We ran r²SCAN on Cs$_{3}$F$_{5}$Zn (space group I4/mcm, No. 140) and found that its cell volume per atom is 22.2 Å³ per atom. We ran r2SCAN+D4 on Ra5Hg3Sb (space group Cmmm) and found that its cell volume per atom is 42.4 Å³ per atom. When Al$_{38}$N$_{39}$V (space group Cm, No. 8) is calculated with r²SCAN, the cell volume per atom is 10.4 Å³ per atom. We ran r²SCAN on Ca$_{7}$Cd$_{2}$MgO$_{10}$ (space group Cm, No. 8) and found that its cell volume per atom is 13.2 Å³ per atom. We ran r²SCAN on baddeleyite-type NOTa and found that its cell volume per atom is 10.7 Å³ per atom. In experiments on it, the volume is 10.76 Å³/atom (diffraction). We ran r²SCAN on Ir$_{5}$NbTaZn$_{2}$ (space group C2/m, No. 12) and found that its cell volume per atom is 14.8 Å³ per atom. We ran r2SCAN+rVV10 on ORb$_{3}$Se$_{3}$V (space group Pnma, No. 62) and found that its cell volume per atom is 30.2 Å³ per atom. We ran GGA-PBEsol on CHfNTi (space group R$\bar{3}$m, No. 166) and found that its cell volume per atom is 10.8 Å³ per atom. We ran r2SCAN+U on BaCu$_{2}$O$_{4}$ (space group P4/mnc, No. 128) and found that its cell volume per atom is 15.7 Å³ per atom. We ran r²SCAN on TiNbN2 (space group R-3m) and found that its cell volume per atom is 10.1 Å³ per atom. When C$_{8}$PdSb$_{8}$Zr$_{12}$ (space group R$\bar{3}$m, No. 166) is calculated with r²SCAN, the cell volume per atom is 18.9 Å³ per atom. When LiGdHg2Cd12S16 (space group I-42m) is calculated with r2SCAN+rVV10, the cell volume per atom is 25.1 Å³ per atom. We ran r2SCAN0 on AlErO$_{3}$ (space group Pnma, No. 62) and found that its cell volume per atom is 9.8 Å³ per atom. When GaMg$_{2}$NaTe$_{4}$ (space group I$\bar{4}$, No. 82) is calculated with r2SCAN+rVV10, the cell volume per atom is 33.6 Å³ per atom. We ran r2SCAN+rVV10 on MgZn2In4Al3SnSbN12 (space group P1) and found that its cell volume per atom is 13.1 Å³ per atom. We ran r²SCAN on BaC$_{9}$Ta$_{10}$ (space group P4/mmm, No. 123) and found that its cell volume per atom is 14.6 Å³ per atom. We ran r2SCAN+rVV10 on Ag$_{2}$S$_{2}$SeSn (space group Cmc2$_{1}$, No. 36) and found that its cell volume per atom is 25.1 Å³ per atom. We ran r2SCAN+U on As$_{16}$Ba$_{7}$CrFe$_{8}$O$_{44}$ (space group Pm, No. 6) and found that its cell volume per atom is 16.1 Å³ per atom. We ran r²SCAN on Ni$_{3}$Os$_{3}$Rh$_{2}$Ta$_{4}$ (space group Pm, No. 6) and found that its cell volume per atom is 14.2 Å³ per atom. When O$_{6}$Sr$_{3}$W (space group Cc, No. 9) is calculated with r²SCAN, the cell volume per atom is 14.3 Å³ per atom. We ran r²SCAN on GeN$_{4}$SiW (space group R3m, No. 160) and found that its cell volume per atom is 11.1 Å³ per atom. We ran r²SCAN on Ni4Rh (space group I4/m) and found that its cell volume per atom is 11.3 Å³ per atom. We ran r2SCAN+rVV10 on In$_{3}$S$_{3}$Si$_{4}$ (space group P$\bar{3}$m1, No. 164) and found that its cell volume per atom is 23.8 Å³ per atom. We ran r2SCAN+rVV10 on BaCa$_{2}$O$_{7}$Ru$_{2}$ (space group P4$_{2}$/mnm, No. 136) and found that its cell volume per atom is 12.7 Å³ per atom. When Al$_{4}$N$_{5}$Ta (space group P3m1, No. 156) is calculated with r²SCAN, the cell volume per atom is 10.5 Å³ per atom. We ran HSE on BaBiI$_{3}$Sr$_{2}$ (space group P3$_{1}$21, No. 152) and found that its cell volume per atom is 45.8 Å³ per atom. We ran r²SCAN on Co$_{9}$Fe$_{5}$NiSi$_{5}$ (space group Pmn2$_{1}$, No. 31) and found that its cell volume per atom is 11.0 Å³ per atom. We ran r2SCAN+rVV10 on Ga$_{3}$Ge$_{7}$Hf$_{6}$Te$_{2}$ (space group I$\bar{4}$m2, No. 119) and found that its cell volume per atom is 18.6 Å³ per atom. We ran r2SCAN+rVV10 on Na$_{3}$C$_{26}$(BH$_{4}$)$_{2}$ (space group P1, No. 1) and found that its cell volume per atom is 9.5 Å³ per atom. We ran r²SCAN on ZrAs2O7 (space group P21) and found that its cell volume per atom is 14.4 Å³ per atom. When BaFO$_{5}$SeV (space group Pbca, No. 61) is calculated with r²SCAN, the cell volume per atom is 15.5 Å³ per atom. Experiment gives it a volume of 15.45 Å³/atom (293 K, diffraction). We ran r²SCAN on λ-Ta2O5 (space group Pbam) and found that its cell volume per atom is 12.3 Å³ per atom. Experiment gives Ta2O5 (Pmmm) a volume of 12.73 Å³/atom (diffraction).